Simulation summary

Calculations on Li2Ca2SbAs (Pmm2) (+1.2% uniaxial strain along [100]) with PBE yield a volume of 24.1 Å³/atom.
With PET-MAD-S 1.6 (machine-learned potential), we obtain for LiZnPTe4 (I-4) a volume of 31.5 Å³/atom.
Calculations on CV2 (P-3m1) (+0.75% biaxial strain in the (0001) plane) with GFN1-xTB (tight binding) yield a volume of 10.9 Å³/atom. In the lab, unstrained CV2 (Pbcn) shows a volume of 10.99 Å³/atom (diffraction).
With SevenNet-0+D3(BJ) (machine-learned potential), we obtain for Bi4Se3Te3 (Pm, no. 6) a volume of 29.5 Å³/atom.